First-principles data

Task: estimate the HSE06 result for Y2SSeH2 [P-3m1].
Answer: calculated minimum direct band gap 2.817 eV

Q: What does r²SCAN give for potassium hexafluoroiodate (KIF6) [R-3]?
A: The harmonic mean of the directional hole effective masses is 4.179 m_0.

In experiments on unstrained SrCO3 (Pnma), the volume is 12.95 Å³/atom (diffraction).
Q: What does MS0 give for strontium carbonate (SrCO3) [R3m] (-0.75% (11-20) biaxial strain)?
A: The cell volume per atom is 13.0 Å³ per atom.

Task: estimate the r²SCAN result for CuAl4InO8 [R3m].
Answer: electron effective mass 0.40 m_0

Measurements on unstrained ZnS (F-43m) find a highest zone-centre phonon of 277 cm⁻¹ (Raman scattering at room temperature).
Q: What does PBEsol give for zinc sulphide (ZnS) [P3m1] (-1% (10-10) biaxial strain) (remark: without LO-TO splitting)?
A: The highest-frequency Γ mode without LO–TO splitting is 344 cm-1.

Q: What does SG4 give for TlAl3P4 [P3m1]?
A: The min. optical phonon freq. at Γ (imag. as negative) is 43.25 cm-1.

Q: What does r2SCAN+rVV10 give for FePd2Cu [P4/mmm] (uniaxially strained by +0.75% along [001])?
A: The calculated VBM–CBM gap is 0.00 eV.

Q: What does HSE06 give for HgMgC4N4S4 [I-4]?
A: The calculated VBM–CBM gap is 3.61 eV.

Q: What does LDA give for AlCuN [P4/nmm] (at a pressure of 12 GPa)?
A: The DOS within ~0.2 eV of E_F is 0.093 states/eV per atom.

Task: estimate the HSE06 result for GaIn4As3N2 [Imm2].
Answer: mixing energy relative to GaIn4N5 and GaIn4As5 in the Imm2 structure 130.0 meV atom⁻¹

Q: What does TASK give for Rb2Sb2STe3 [P1]?
A: The calculated VBM–CBM gap is 1.92 eV.

Q: What does SevenNet-0 (machine-learned potential) give for SrFeOsO6 [P312]?
A: The arithmetic mean of the Voigt and Reuss shear moduli is 26.73 GPa, the E_Hill is 72.07 GPa, the max. Γ phonon freq. (computed cell) is 700.4 cm-1, the mixing energy relative to SrOs2O6 and SrFe2O6 in the P-31m structure is -237.8 meV atom⁻¹, the Poisson's ratio (Voigt–Reuss–Hill average) is 0.348 and the polycrystalline longitudinal sound velocity is 4.526 km/s.

In the lab, LiI (Fm-3m) shows a volume of 27.00 Å³/atom (diffraction).
Q: What does vdW-DF3-opt1 give for lithium iodide (LiI) [P-3m1]?
A: The cell volume per atom is 31.4 Å³ per atom.

In the lab, Ag2GeS3 (Cmc21) shows a formation enthalpy of -0.342 eV/atom (298 K, EMF).
Task: estimate the HSE06 result for Ag2GeS3 [Cc].
Answer: ΔE_f -0.31 eV per atom

Task: estimate the r²SCAN result for FeCu3C6N6 [P-31m].
Answer: cell volume per atom 16.0 Å³ per atom

Task: estimate the TASK result for LiHfPtTl [F-43m].
Answer: electron effective mass 1.13 m_0

Task: estimate the LDA result for TiNb7 [P4/mmm].
Answer: DOS within ~0.2 eV of E_F 1.686 states/eV per atom

Q: What does HSE06 give for RbBiSeTe [R3m]?
A: The calculated minimum direct band gap is 1.901 eV.

Task: estimate the PBEsol result for TaNiSi [F-43m] (+2% (001) biaxial strain).
Answer: min. optical phonon freq. at Γ (imag. as negative) 223.3 cm-1, basal-plane ρ_e-ph at 300 K 62.78 μΩ-cm, ρ_ph(300 K) along c 58.24 μΩ-cm, λ_ep 1.051 and electronic MFP λ_e (T = 300 K) 1.733 nm

Task: estimate the MACE-MPA-0 (machine-learned potential) result for Sr2Si3Al [P-6m2] (remark: without LO-TO splitting).
Answer: highest-frequency Γ mode without LO–TO splitting 408 cm-1

Q: What does PBEsol give for Bi2Pd [Fm-3m]?
A: The bulk modulus B is 87 GPa.

Q: What does B3PW91 give for SrHfIrAl [F-43m]?
A: The calculated minimum direct band gap is 2.184 eV and the 50th-percentile optical transition energy is 3.282 eV.

Experimentally, unstrained ZnGeP2 (chalcopyrite, I-42d) has a band gap of 2.2 eV (0 K, direct).
Task: estimate the HSE06 result for ZGP (ZnGeP2) [P-4m2] (+1% (001) biaxial strain).
Answer: calculated VBM–CBM gap 0.94 eV

Task: estimate the HSE06+D3(BJ) result for AgAuCl4 [C2/c] (+2% biaxial strain in the (001) plane).
Answer: min. optical phonon freq. at Γ (imag. as negative) 26.55 cm-1

Q: What does MS2 give for In2AlGaSe4 [I-42m]?
A: The DOS within ~0.4 eV of E_F is 0.113 states/eV per atom and the mixing energy relative to InGaSe2 and InAlSe2 in the I4/mcm structure is -0.415 meV atom⁻¹.

As measured, CuC2N2S2 (P-1) has a band gap of 1.3 eV (triclinic chain structure, powder, diffuse reflectance).
Q: What does r2SCAN+D4 give for CuC2N2S2 [P-1] (remark: not the ground state)?
A: The calculated VBM–CBM gap is 0.52 eV.

Q: What does BEEF-vdW give for AgCu5 [P4/mmm] (at a pressure of 5 GPa) (remark: without LO-TO splitting)?
A: The highest-frequency Γ mode without LO–TO splitting is 241 cm-1.

Q: What does PBEsol give for HfTi3Se8 [P1]?
A: The arithmetic mean of the Voigt and Reuss shear moduli is 30.70 GPa, the E_Hill is 79.34 GPa, the max. Γ phonon freq. (computed cell) is 280.1 cm-1, the mixing energy relative to HfSe2 and TiSe2 in the P21/c structure is 9.520 meV atom⁻¹, the Poisson's ratio (Voigt–Reuss–Hill average) is 0.292 and the polycrystalline longitudinal sound velocity is 4.051 km/s.

Q: What does r²SCAN give for SrOs2O6 [P-31m] (+1.5% (0001) biaxial strain)?
A: The relative change in the (0001) interplanar spacing is -2.083 %.

Q: What does HSE06 give for SrCaYAgSe4 [P2/m] (-0.8% (001) biaxial strain)?
A: The calculated VBM–CBM gap is 1.76 eV.

Q: What does HISS give for CdHg3Te4 [R3m] (at 2 GPa)?
A: The cell volume per atom is 33.2 Å³ per atom.

Q: What does r²SCAN give for 1T-silicon ditelluride [P-3m1] (at the lattice parameters of AsTe2)?
A: The mean NN distance is 2.866 Å and the average Si-site bond length (6 nearest neighbors) is 2.866 Å.